Simulation summary

crystal	symmetry	case	theory	result	experimental value
AgThPO	P4/nmm	-	r2SCAN	lattice constant a 3.973 Å; lattice constant c 8.843 Å	a = 3.966, c = 8.786 Å
ordered GaAs0.5Sb0.5	Pmm2	-	PBE	lattice constant a 4.236 Å; lattice constant b 12.76 Å; lattice constant c 5.972 Å	-
HgZnSeTe	R3m	-	PBEsol	lattice constant a 4.286 Å; lattice constant c 21.39 Å	-
ordered Hf0.5Ti0.5O2	I4_1md	-	PBEsol	lattice constant a 6.658 Å; lattice constant c 6.144 Å; density 7.082 g/cm³; mean distance to the nearest neighbour 1.965 Å; shortest distance between two atoms 1.939 Å	Hf0.5Ti0.5O2 (Pbcn): density 7.21 g/cm³
ordered Ta1.5Nb0.5O5	Pm	-	PBEsol	lattice constant a 6.789 Å; lattice constant b 3.861 Å; lattice constant c 7.685 Å	-
ZnNaSb	P4/nmm	-	PBEsol	lattice constant a 4.396 Å; lattice constant c 7.399 Å; density 4.880 g/cm³; mean distance to the nearest neighbour 2.903 Å; shortest distance between two atoms 2.748 Å	a = 4.442 Å
Al2In2BAs5	Cm	-	PBEsol	lattice constant a 20.84 Å; lattice constant b 3.964 Å; lattice constant c 5.694 Å; density 4.909 g/cm³; mean distance to the nearest neighbour 2.345 Å; β of the conventional cell 105.8 °	-
ordered NbAs0.5P0.5	Pc	hafnium incorporated on the niobium sublattice (site 2 of 2), substituted fraction x = 1/16	PBE	lattice constant a 4.830 Å; lattice constant b 4.830 Å; lattice constant c 6.295 Å; mean distance from the doped site to its 6 nearest neighbours 2.634 Å; change in volume per atom 0.747 %	-
AlCuTi2	P4/mmm	-	PBEsol	lattice constant a 2.782 Å; lattice constant c 15.24 Å	-
HfNb2TiO8	Pmmm	-	PBEsol	lattice constant a 3.025 Å; lattice constant b 6.768 Å; lattice constant c 6.774 Å; density 6.467 g/cm³; mean distance to the nearest neighbour 2.007 Å; mean distance from Nb to its 6 nearest neighbours 2.032 Å	-
MoSi2C3	P3m1	-	PBE	lattice constant a 3.108 Å; lattice constant c 8.096 Å	-
Al2LuScO6	P-3m1	-	r2SCAN	lattice constant a 3.292 Å; lattice constant c 11.52 Å	-
NbSi6C7	R3m	P substituting for Si (site 5 of 6), 16.7% P	r2SCAN	lattice constant a 3.083 Å; lattice constant c 54.82 Å; mean distance from the doped site to its 4 nearest neighbours 1.852 Å; change in volume per atom -1.355 %	-
AlYGe	Cmcm	-	PBE	lattice constant a 4.070 Å; lattice constant b 10.46 Å; lattice constant c 5.781 Å; density 5.088 g/cm³; mean distance to the nearest neighbour 2.804 Å; shortest distance between two atoms 2.731 Å	a = 4.05, b = 10.44, c = 5.765 Å (cell quoted from a 1990 structure determination, on the paper's own axes)
NbCoTe2	-	sheet	PBEsol	lattice constant a 6.245 Å; lattice constant b 7.632 Å; height between the outermost atoms 4.665 Å	-
Mo3S4Se2	Cm	-	PBE+D3(BJ)	lattice constant a 16.59 Å; lattice constant b 3.196 Å; lattice constant c 6.399 Å; density 5.865 g/cm³; mean distance to the nearest neighbour 2.426 Å; β of the conventional cell 106.7 °	-